Task: estimate the GGA-PBE result for Ce2Ir5B2 [R-3m].
Answer: volume per atom 15.4 Å3/atom
Measurements on it find a volume of 15.16 Å³/atom (diffraction).

Q: What does r2SCAN+rVV10 give for the (001) facet of NaCeNTe [P4/nmm]?
A: The E_surf is 0.38 J/m^2.

Task: estimate the r2SCAN+rVV10 result for CsMgP [P4/nmm].
Answer: net magnetization 0.00 μB per atom

Task: estimate the r²SCAN result for Nb2VSiN [Cmcm].
Answer: net magnetization 0.00 μB per atom